Simulation summary

We ran HSE06 on NiPd₂Si₄ (space group R3̄m) and found that its theoretical band gap is 0.00 eV. We ran OFR2 on Nb₂Ti₂B₃ (space group R3̄m) (on the lattice of Ti2Nb2C3) and found that its theoretical band gap is 0.00 eV. When Al5PAs3Sb (space group Imm2) (Imm2 order with 40% unlike pairs) is calculated with PBEsol, the theoretical band gap is 0.96 eV. We ran HSE06 on Pt₃Co₄Nb₂ (space group P3̄m1) and found that its theoretical band gap is 0.00 eV. When IrMo₃Ta₄ (space group Pmmm) (+0.8% biaxial strain in the (001) plane) is calculated with LDA, the theoretical band gap is 0.00 eV. When Al₈N₇As (space group Fmm2) is calculated with evGW0@r2SCAN, the theoretical band gap is 2.22 eV. When VMo₂Se₂Te₄ (space group P3m1) is calculated with vdW-DF2, the theoretical band gap is 0.00 eV. We ran HSE06 on RuZr₂Ge₂ (space group P4/mbm) (+1% uniaxial strain along [110]) and found that its theoretical band gap is 0.00 eV. When PtSn₂Se₆ (space group C2/m) (-2% biaxial strain in the (001) plane) is calculated with rev-vdW-DF2, the theoretical band gap is 0.00 eV. When BiLa₄Se₂S (space group Fmmm) is calculated with PBEsol, the theoretical band gap is 0.00 eV. When Y₂Sr₃BaO₆ (space group C2) is calculated with HSE06, the theoretical band gap is 0.00 eV. We ran HSE06 on Al₂Ag₂Sr (space group P4/nmm) and found that its theoretical band gap is 0.00 eV. We ran LDA on Ti3MoAl2 (space group P-3m1) (-1.5% uniaxial strain along [0001]) and found that its theoretical band gap is 0.00 eV. We ran r2SCAN on ZnCuNiY (space group R3m) (+2% uniaxial strain along [11-20], other dimensions held) and found that its theoretical band gap is 0.00 eV. We ran HSE03+SOC on PtZr₃Hf₃Sb₂ (space group P6̄2m) and found that its theoretical band gap is 0.00 eV. When W₂HfSe₈ (space group P3̄m1) is calculated with HSE06+D3, the theoretical band gap is 1.00 eV. When BrI (space group Cmcm) (-3% biaxial strain in the (001) plane, other dimensions held) is calculated with revPBE0, the theoretical band gap is 2.92 eV. We ran r2SCANh on LiH₃O₂ (space group C2/m) (+0.75% biaxial strain in the (001) plane) and found that its theoretical band gap is 6.46 eV. We ran PBEsol on Pd₃Ag₅ (space group Amm2) (on the lattice of Ag5Cu3) and found that its theoretical band gap is 0.00 eV. When In₃BN₂Sb₂ (space group Pm) is calculated with sX-LDA, the theoretical band gap is 0.00 eV. We ran HSE06 on MnCu5P (space group P4/mmm) and found that its theoretical band gap is 0.00 eV. We ran r2SCAN on HfPt6Al (space group Amm2) and found that its theoretical band gap is 0.00 eV. We ran LDA on TaSe₂ (space group Fmm2) (-1% biaxial strain in the (010) plane) and found that its theoretical band gap is 0.00 eV. In experiments on unstrained TaSe2 (P63/mmc), the band gap is 0 eV (a metal, no gap). When tetragonal PdF₂ is calculated with LDA (remark: doubtful: a missing or small moment may come from starting with too little spin, or none), the theoretical band gap is 0.00 eV. When Ir5Pd (space group P-3m1) is calculated with WC, the theoretical band gap is 0.00 eV. We ran MS0 on Ga₂In₂N₃As (space group R3m) and found that its theoretical band gap is 0.00 eV. When Al4B3Sb3As4 (space group R3m) is calculated with PBEsol, the theoretical band gap is 0.00 eV. We ran sX-LDA on NiCuBaF₆ (space group C2) and found that its theoretical band gap is 7.31 eV. When Zn₃MgC₄N₈ (space group R3̄m) is calculated with DSH, the theoretical band gap is 4.55 eV. We ran HSE06 on La₂O₃ (space group Pnma) and found that its theoretical band gap is 3.86 eV. Experimentally, La2O3 (P-3m1) has a band gap of 5.4 eV (single crystal, optical absorption edge). We ran rVV10 on CS₁₄ (space group R3̄m) (at 0.5 GPa) and found that its theoretical band gap is 2.02 eV. When Sc3CoAg2 (space group Cmmm) is calculated with HISS, the theoretical band gap is 0.00 eV.